Cd₂GeSe₄ (I4̄) | rev-vdW-DF2 (remark: doubtful: it includes the strain energy of another functional's geometry) | heat of formation: -0.42 eV atom⁻¹
rutile tantalum dioxide (P4₂/mnm), under uniaxial strain of +2.25% in the [100] direction | PET-MAD-S 1.6 (machine-learned potential) | E(ε) − E(0): 2.867 meV per atom | axial stress under uniaxial loading (tensile positive): 3.463 GPa
CoAg (R-3m) | HSE (remark: doubtful: the run may have ended in a false, metastable or unconverged electronic or spin state) | electronic density of states near the Fermi level (within about 0.2 eV): 0.490 states/eV per atom | electron spin polarization in an energy window around EF: -55.25 % | largest single-site spin moment (m_max): 2.217 μ_B
NiZnC₆N₆ (Fm3̄m) | MACE-MPA-0 (machine-learned potential) | modulus of rigidity (Hill average): 12.77 GPa | E_Hill: 35.79 GPa | C11: 99.16 GPa | C12: 40.77 GPa | C44: 6.79 GPa | νH: 0.401
Na₄SO₅ (I4) | GGA-PBEsol | electron band mass: 0.52 mₑ
La₂Te₂S (R3̄m) | HSE06+D3 | electron band mass: 0.53 mₑ
YCuO₃ (R3̄c), +0.8% isotropic strain within the (0001) plane | PBEsol+DMFT | largest screened d-shell local moment in the paramagnetic phase: 0.120 μ_B | max. d-shell μ_inst: 0.948 μ_B | quasiparticle mass renormalization: 1.339
Ti5VAlC3 (R3m) | GGA-PBEsol | V/N: 12.6 Å^3/atom
In₄GaN₅ (I4̄) | r2SCAN0 | computed minimum direct energy gap: 1.775 eV; vs experiment: Ga0.2In0.8N (alloy, P63mc): band gap 0.98 eV (film, 10 K, photoluminescence)
ScP (P63/mmc) | LDA (remark: doubtful: it includes the strain energy of another functional's geometry) | heat of formation: -1.44 eV atom⁻¹; vs experiment: ScP (Fm-3m): formation enthalpy -343 kJ/mol (298 K, Knudsen effusion at 1767-2209 K)
Mg4STe3 (R3m) | HSE | computed minimum direct energy gap: 2.628 eV | harmonic average of the effective mass of holes over crystal directions: 0.493 mₑ
HfZr₂S₃Se₃ (Cm), +0.8% isotropic strain within the (001) plane | r2SCAN+D3(BJ) | lattice parameter a: 19.43 Å | lattice parameter b: 3.745 Å | lattice parameter c: 5.995 Å | density: 5.282 g/cm^3 | average nearest-neighbor distance ⟨dNN⟩: 2.594 Å | distance from zirconium to the closest atom in its first coordination shell: 2.565 Å
CrRh₄NiGa₂ (P4/mmm) | GGA-PBEsol | net magnetic moment μ: 0.44 μB per atom
TaPt₆Sb (P4/mmm) | HSE | lowest zone-centre optic mode frequency (negative when imaginary): 24.70 cm⁻¹
Hf₃VNi₄ (P4/mmm) | LDA (remark: doubtful) | heat of formation: -0.30 eV atom⁻¹
HgZn₂Te₃ (Cm), Cm site ordering | GGA-PBEsol | heat of formation: -0.31 eV atom⁻¹